When Sr3Co2O5Cl2 (I4/mmm) is calculated with DFT-r2SCAN, the maximum local magnetic moment is 2.52 Bohr magnetons and the μ_0M_s is 0.00 T.
When A15 Ta3Sb is calculated with DFT-PBE, the calculated electronic band gap is 0.00 eV. As measured, it has a band gap of 0 eV (a metal, no gap).
When YAgTe2 (Fd-3m) is calculated with DFT-HSE06, the calculated smallest direct band-gap energy Eg,dir is 1.88 eV.
When MgVReO7 (R3) is calculated with DFT-r2SCAN, the calculated smallest direct band-gap energy Eg,dir is 2.96 eV.
When Zr2V4N3 (P-421m) is calculated with DFT-PBE, the enthalpy of formation is -1.09 eV/atom.
We ran DFT-r2SCAN on Li5O3(O2)4 (Imm2) and found that its cell volume per atom is 9.5 A^3/atom.
We ran r2SCAN+D4 on BiAsTeSe2 (P21/c) and found that its cell volume per atom is 29.5 A^3/atom.
We ran DFT-r2SCAN on Ti2ReFe (Fm-3m) and found that its Fermi-level density of states is 0.53 per eV per atom.
When KSi2 (P63/mmc) is calculated with DFT-r2SCAN, the mass per unit volume is 2.08 g/cm^3, the decomposition energy (negative if stable) is 84 meV atom⁻¹, the crystal binding energy relative to isolated atoms is 3.41 eV/atom and the Fermi-level density of states is 0.32 per eV per atom.
We ran PBEsol+DMFT at 600 K with a fixed double counting on ScMnSb (P-62m) (double counting: fixed, kelvin: 600) and found that its magnetic-ion character at the poorer band edge in DMFT, set to 0 if gapless or if a wide band determines the gap is 0.0 %.
When SnClF3 (P4/nmm) is calculated with r2SCAN+rVV10, the mass per unit volume is 3.88 g/cm^3, the decomposition energy (negative if stable) is 2 meV atom⁻¹ and the crystal binding energy relative to isolated atoms is 3.80 eV/atom.
We ran DFT-r2SCAN on CaGdCu2Ge2 (P-3m1) and found that its enthalpy of formation is -0.62 eV/atom.